Simulation summary

The (100) facet of InGaAlAs3 (indium gallium aluminum arsenide) in Imm2 (8.2 Å thick film) was studied in HSEsol, where its calculated lowest direct bandgap equals 1.837 eV.
Within rev-vdW-DF2, an isolated sheet of Pt2SSe3 in P2/m (N = 2 layers) is found to have a calculated lowest direct bandgap of 0.642 eV.
Within HSE06@PBE, an isolated sheet of PbBr2 (lead bromide) in P3m1 (1 layer thick) is found to have a calculated lowest direct bandgap of 4.025 eV. When bulk PbBr2 (Pnma) is measured, the optical gap is 3.97 eV (8 K, polarized reflectance).
Within HSE06@PBE, the (010) facet of BaGa2As2 (barium gallium arsenide) in P2_1/c (19.7 Å thick film) is found to have a calculated lowest direct bandgap of 1.429 eV.
Within PBE0+D3(BJ), a sheet of HfZrS4 in P2/m (2 layers) is found to have a calculated lowest direct bandgap of 2.531 eV.
Within revPBE, the (110) facet of SnHfO4 (tin hafnium oxide) in I4_1md (4.8 Å thick film) is found to have a calculated lowest direct bandgap of 2.503 eV.
Within PBEsol+D3, orthorhombic magnesium silicon nitride in Pna2_1 is found to have a calculated lowest direct bandgap of 4.573 eV. Experiment gives MgSiN2 (Pna21) a smallest direct gap of 6.35 eV (film, optical transmittance).
Sb2O3 (antimony trioxide) in Pccn was studied in DFT-HSE06, where its calculated lowest direct bandgap equals 2.822 eV. Experimentally, Sb2O3 (Pccn) has an optical gap of 3.32 eV (taking the transition as direct, at an unstated temperature, by diffuse reflectance, on a powder).
Within DFT-PBE, the (0001) facet of β-silicon nitride (5.9 Å thick film) is found to have a calculated lowest direct bandgap of 2.211 eV. Measurements on bulk Si3N4 (Fd-3m) find a band gap of 5.05 eV.
An isolated sheet of BiInTe3 (bismuth indium telluride) in C2/m (N = 2 layers) was studied in PBE0 (remark: doubtful: the cells may differ in a second way, such as a distortion that only some of them made, so their differences needn't come from the stated change), where its calculated lowest direct bandgap equals 1.337 eV.
Within DFT-HSE06, rock-salt lead telluride in Fm-3m is found to have a calculated lowest direct bandgap of 1.051 eV. Experimentally, it has a smallest direct gap of 0.32 eV (rocksalt, 300 K).
Within PBE0@PBE, SnPbSeTe in R3m is found to have a calculated lowest direct bandgap of 1.040 eV.